First-principles data

Calculations on alpha-GaN with GGA-PBEsol yield a volume of 11 Å^3/atom. In experiments on GaN (P63mc), the volume is 11.52 Å³/atom (diffraction).
Calculations on K2NaLiZn2Se4 (C222) with PET-OMAD-S (machine-learned potential) yield an enthalpy of formation of -1.0 eV atom⁻¹.
Calculations on Zr$_2$Al (I4/mcm, No. 140) (uniaxial strain ε = +4.5% along [100]) with MACE-MPA-0 (machine-learned potential) (remark: without LO-TO splitting) yield a highest Γ-point phonon frequency of 243 cm⁻¹.
With MACE-MPA-0 (machine-learned potential), we obtain for Ni$_2$Cu$_3$ (R$\bar{3}$m, No. 166) (remark: without LO-TO splitting) a highest Γ-point phonon frequency of 251 cm⁻¹.
Calculations on Zr$_4$P$_2$Se$_3$S (Pm, No. 6) (uniaxial strain ε = -2.25% along [100]) with rVV10 yield a volume of 22 Å^3/atom.
Calculations on Ga$_2$Te$_2$S (Cc, No. 9) with GGA-PBEsol yield a static k value of 11.
Calculations on Ba$_2$PtAu (Amm2, No. 38) with r²SCAN (remark: without LO-TO splitting) yield a highest Γ-point phonon frequency of 106 cm⁻¹.
With PET-OMat-S (machine-learned potential), we obtain for Tl2Cu6SeS3 (Cm) a Hill shear modulus of 13.31 GPa, a polycrystalline Young's modulus (Hill) of 35.86 GPa, a highest Γ-point phonon frequency of the simulation cell of 318.5 cm⁻¹, a TlCu$_3$Se$_2$–TlCu$_3$S$_2$ mixing energy (C2/m endmembers as reference) of 2.763 meV/atom, an isotropic Poisson ratio (VRH) of 0.347 and a longitudinal wave speed c$_L$ in a polycrystal of 2.828 km/s.
Calculations on Hg$_4$Zn$_2$S$_3$Se$_3$ (P3m1, No. 156) ((0001) biaxial strain, ε = -2.25%) with revPBE0 yield a calculated minimum direct band gap of 1.012 eV.
Calculations on ordered PbGe$_{0.5}$Si$_{0.5}$ (I2$_1$2$_1$2$_1$, No. 24) with LAK (remark: doubtful: it includes the strain energy of another functional's geometry) yield an enthalpy of formation of 0.3 eV atom⁻¹.
Calculations on NbSe$_2$Cl$_2$ (C2/m, No. 12) with HSE06+D3 yield a mean bond length between the Cl site and its 2 nearest neighbours of 2.593 Å.
Calculations on FeSi-type PtAl (uniaxial strain ε = +1.2% along [111]) with HSE yield a calculated band gap E$_g$ of 0.0 eV. As measured, unstrained PtAl (P213) has a band gap of 0 eV (a metal, no gap).
Calculations on Mg2CdZnS4 (P-4m2) with r²SCAN (remark: doubtful) yield a direction-averaged hole mass m$_h$ (harmonic mean) of 0.592 mₑ.
With HSE03, we obtain for Hf2TiSe6 (R-3) a calculated band gap E$_g$ of 0.6 eV.
Calculations on CsCoO$_2$ (P4/nmm, No. 129) with HSE (remark: not the ground state) yield a largest single-site spin moment (m$_{max}$) of 2.929 μ_B. When CsCoO2 (Cmce) is measured, the ordered moment is 2.628 μB (for Co, 300 K, neutron powder diffraction).
With HSE, we obtain for MoAgCu2 (Pmm2) a volume of 14 Å^3/atom.
With BEEF-vdW, we obtain for orthorhombic InGaAl3As5 (indium gallium aluminum arsenide) (Imm2, #44) an enthalpy of formation of -0.4 eV atom⁻¹.
With r²SCAN, we obtain for YPdHgGe$_2$ (I$\bar{4}$m2, No. 119) a lowest optical phonon frequency at Γ (imaginary shown as negative) of 44.70 cm⁻¹.
Calculations on GaBP$_2$ (P$\bar{4}$m2, No. 115) (uniaxial ε_[001] = +1%, ε$_⊥$ = 0) with MN12-SX yield a calculated band gap E$_g$ of 1.0 eV.
Calculations on Ti$_5$CuAl$_4$ (P4/mmm, No. 123) with N12 yield an enthalpy of formation of -0.3 eV atom⁻¹.
Calculations on HfNbNi (P4/nmm, No. 129) with WC yield a density of states within about 0.4 eV of the Fermi energy of 0.832 states/eV per atom.
With r²SCAN+SOC, we obtain for BaZnCd (C2/m) a density of states within about 0.2 eV of the Fermi energy of 0.578 states/eV per atom.
With HSE, we obtain for orthorhombic YMn2Si2 (#69) a density of states within about 0.4 eV of the Fermi energy of 0.257 states/eV per atom, a spin polarisation near the Fermi level of -28.65 % and a largest single-site spin moment (m$_{max}$) of 4.066 μ_B. Measurements on YMn2Si2 (I4/mmm) find an ordered moment of 2.4 μB (for Mn).
Calculations on ordered PbSe$_{0.25}$Te$_{0.75}$ (P4/mmm, No. 123) ((110) in-plane biaxial strain of +3%, no out-of-plane cell relaxation) with GGA-PBEsol yield a calculated minimum direct band gap of 0.330 eV.
Calculations on TaVGe (P4/nmm) with PET-OMAD-S (machine-learned potential) (remark: doubtful: the cell is unstable against strain in DFT) yield an elastic modulus C$_{11}$ of 211.0 GPa, an elastic modulus C$_{12}$ of 225.0 GPa, an elastic modulus C$_{13}$ of 123.3 GPa, an elastic modulus C$_{33}$ of 336.5 GPa and an elastic modulus C$_{44}$ of 50.58 GPa.
Calculations on LiInC (F$\bar{4}$3m, No. 216) with PBEsol+D3(BJ) (remark: doubtful: the gap is so narrow that the bands may be inverted) yield a direction-averaged hole mass m$_h$ (harmonic mean) of 0.092 mₑ.
Calculations on BeCdSeTe (Pmm2, No. 25) (uniaxial strain ε = +1.5% along [001]) with r²SCAN yield a volume of 26 Å^3/atom.
With HSE, we obtain for La2AgAuIn2Ga4 (C2) (-1.6% biaxial strain in the (001) plane) a volume of 22 Å^3/atom.
With r²SCAN, we obtain for Co$_4$Rh (I4/m, No. 87) an a-axis length of 5.710 Å, a cell parameter along the c axis of 3.573 Å, a calculated density of 9.656 g/cm3, a mean nearest-neighbour (NN) spacing of 2.507 Å, a shortest center-to-vertex distance in the Rh coordination polyhedron of 2.551 Å and a maximum first-shell Rh–neighbour separation r$_{max}$ of 2.556 Å.
With GGA-PBEsol, we obtain for Mo$_2$PtAu (Cmmm, No. 65) a lowest optical phonon frequency at Γ (imaginary shown as negative) of -65.96 cm⁻¹.
With rVV10, we obtain for AuSeO$_3$ (P$\bar{1}$, No. 2) (remark: without LO-TO splitting) a highest Γ-point phonon frequency of 686 cm⁻¹.
Calculations on NiO (R$\bar{3}$m, No. 166) (uniaxial strain ε = -1% along [1$\bar{1}$00]) with mBEEF yield a magnetization M of 0.0 μ_B/atom.